- orthorhombic CoNi3Si8 (Cmmm), As_{Si} defect (next to 2 Co, 2 Ni and 6 Si), x_As = 12.5%: LDA average DOS within approximately ±0.4 eV of the Fermi level 0.283 states/eV per atom
- ZrTiSe3Te (Pm), sheet, 1 layer: PBE+D3(BJ) formation energy from the elements -0.98 eV atom⁻¹
- cubic europium(II) oxide (Fm-3m): PBEsol mean Fermi velocity ⟨v_F⟩ 1.474 10⁵ m/s, maximum site-projected spin moment 6.509 μB; vs measured: ordered moment 6.9 μB (rock salt, for Eu)
- trigonal barium cadmium tantalate (P-3m1), Nb_{Ta} defect, 1 of 4 replaced: HSE06@PBE theoretical widest band gap in the vicinity of the Fermi level 5.084 eV, theoretical E_LUMO − E_HOMO 5.084 eV
- (100) orthorhombic TiCoSi surface (Pnma), 9.2 Å thin film: PBE mean nearest-neighbour distance 2.345 Å, vertical distance between the film's topmost and bottommost nuclei 8.863 Å, minimum interatomic distance 2.200 Å
- rock-salt SrS (Fm-3m): LDA formation energy from the elements -2.48 eV atom⁻¹; vs measured: formation enthalpy -472.4 kJ/mol (298 K)
- (100) tetragonal VCoNiSi6 surface (I4mm), 7.2 Å thin film: PBE mean nearest-neighbour distance 2.344 Å, vertical distance between the film's topmost and bottommost nuclei 5.880 Å, minimum interatomic distance 2.266 Å
- trigonal Te (P3121): PET-MAD-S 1.6 (machine-learned potential) V/N 36.5 Å^3/atom; vs measured: volume 34.00 Å³/atom (diffraction)
- orthorhombic caesium oxide (Pnnm), N_{O} defect, 1 of 8 replaced: PBEsol theoretical widest band gap in the vicinity of the Fermi level 0.326 eV, theoretical E_LUMO − E_HOMO 0.326 eV; vs measured: undoped Cs2O (R-3m): band gap 2.0 eV (approximate)
- CoFe, (110) surface slab, t ≈ 10 Å, outermost Fe atoms replaced with Mo: r2SCAN average DOS within approximately ±0.2 eV of the Fermi level 0.618 states/eV per atom, electron spin polarization in an energy window around E_F 32.53 %, maximum site-projected spin moment 3.068 μB
- ScNiSi (Pnma), (010) surface, 4.0 Å film: PBE work function Φ 3.84 eV
- Zn2Hg2S3Se (Pmm2): Stillinger-Weber (force field) V/N 23.1 Å^3/atom
- L12 ZnPt3 (Pm-3m), (111) surface, 6.8 Å film: PBE mean nearest-neighbour distance 2.746 Å, vertical distance between the film's topmost and bottommost nuclei 4.646 Å, minimum interatomic distance 2.734 Å
- Ni6Ge2P (P-62m), (10-10) surface, 21.2 Å film: PBEsol surface formation energy 1.86 J/m^2
- tetragonal ordered AlAs0.5P0.5 (P-4m2): PBEsol V/N 21.6 Å^3/atom
- silicon disulfide, two-dimensional (2D) nanosheet: HSE06@PBE conduction band minimum below the vacuum level 3.41 eV
- tetragonal SnPbO2 (P4/nmm), two-dimensional (2D) nanosheet, thickness of 3 layers: LDA (remark: doubtful) E_vac − E_VBM 3.78 eV
- (11-20) rhombohedral B2CS surface (R3m), 4.3 Å thin film: PBEsol work function Φ 4.79 eV
- (11-20) trigonal Ga2AlAs3 surface (P3m1), 4.1 Å thin film: SCAN theoretical min. direct gap 2.052 eV
- SnGeO4 (P2/c), neutral Sn vacancy, 24-atom cell: r2SCAN+D3(BJ)-ATM theoretical widest band gap in the vicinity of the Fermi level 1.169 eV, theoretical E_LUMO − E_HOMO 0.217 eV
- Ti3Nb2N5 (C2/m), C substituting for N (site 3 of 3), 1 in 15: r2SCAN (remark: doubtful: it includes the strain energy of another functional's geometry) substitutional energy 1.25 eV
- Fe3Cu3Al2 (R-3m), Co substituting for Fe (next to 6 Al, 6 Cu and 2 Fe), 8.33% Co: PBEsol average DOS within approximately ±0.4 eV of the Fermi level 0.818 states/eV per atom, electron spin polarization in an energy window around E_F -48.20 %, M_tot per cell 24.21 μB, maximum site-projected spin moment 2.400 μB
- tetragonal InBAs2 (P-4m2): PBE theoretical electronic band gap 0.00 eV
- LaCu2Ge2 (I4/mmm), (100) surface, 6.3 Å film: PBEsol average DOS within approximately ±0.2 eV of the Fermi level 0.556 states/eV per atom
- monoclinic ordered TaW0.5Mo0.5P2 (Cm), neutral Mo_{Ta} defect (site 1 of 2), relative to the pure elements, supercell of 24 atoms: r2SCAN formation enthalpy 0.65 eV
- CuAl (P4/mmm), (110) surface, 4.1 Å film: PBE mean nearest-neighbour distance 2.589 Å, vertical distance between the film's topmost and bottommost nuclei 2.097 Å, minimum interatomic distance 2.589 Å
- Pb2SnSe3 (Immm): r2SCAN V/N 28.8 Å^3/atom
- (110) tetragonal TaVC2 surface (P4/mmm), 8.6 Å thin film: r2SCAN work function Φ 3.77 eV
- tetragonal YMnAs2 (P4/nmm): PBE total magnetic moment per atom 0.47 Bohr magnetons per atom
- (110) CsCl-type PtAl surface, 13.0 Å thin film: MEAM (force field) surface formation energy 1.85 J/m^2
- (10-10) hexagonal ordered Sn0.5Ge0.5 surface (P6_3/mmc), 10.0 Å thin film: PBEsol work function Φ 4.14 eV
- lithium gallium telluride, (11-20) surface slab, thickness ≈ 11 Å, indices referred to the ordered cell, S substituted for the outermost Te: vdW-DF-C09 conduction band minimum below the vacuum level 4.32 eV